L11 NiCu; r2SCAN (remark: the magnetic order is undecided); largest atomic moment 0.45 μB; magnetisation 0.00 T; size of the spin polarisation at Fermi level 0.00 %; lead of parallel spins over the best other order -3 meV per magnetic atom
PbCdRu₂O₇ (space group No. 74); r2SCAN; largest atomic moment 1.23 μB; magnetisation 0.00 T; size of the spin polarisation at Fermi level 0.00 %; lead of parallel spins over the best other order -69 meV per magnetic atom
Ca₈Ti₇TcO₂₄ (space group No. 2); r2SCAN; largest atomic moment 1.59 μB; magnetisation 0.00 T; lead of parallel spins over the best other order -14 meV per magnetic atom
Cr₅B₆ (space group No. 65); r2SCAN; largest atomic moment 1.48 μB; magnetisation 0.00 T; size of the spin polarisation at Fermi level 0.00 %; lead of parallel spins over the best other order -16 meV per magnetic atom
magnesium ferrite (space group No. 74); r2SCAN; largest atomic moment 3.79 μB; magnetisation 0.00 T; lead of parallel spins over the best other order -316 meV per magnetic atom; vs lab value: MgFe2O4 (spinel, Fd-3m): ordered moment = 2.48 μB (for Fe, Fe3+ on octahedral B site, 14 mol% Mg on A sites, neutron diffraction), saturation magnetisation = 0.138 T (298 K, depends on heat treatment)
MgSc8In22TcS48 (space group R3); r2SCAN (remark: the magnetic order is undecided); largest atomic moment 1.99 μB; magnetisation 0.02 T; lead of parallel spins over the best other order 0.0 meV per magnetic atom
FeIr₂Be (space group No. 225); r2SCAN; largest atomic moment 3.28 μB; magnetisation 0.98 T; size of the spin polarisation at Fermi level 77 %; lead of parallel spins over the best other order 115 meV per magnetic atom
FeCu (space group P4/nmm); r2SCAN; largest atomic moment 2.92 μB; magnetisation 1.42 T; size of the spin polarisation at Fermi level 64 %; lead of parallel spins over the best other order 54.3 meV per magnetic atom; vs lab value: Fe0.5Cu0.5 (alloy, Fm-3m): ordered moment = 2.35 μB (for Fe, low-temperature saturation magnetization); FeCu (alloy, Fm-3m): saturation moment per atom = 1.162 μB (0 K, saturation magnetization)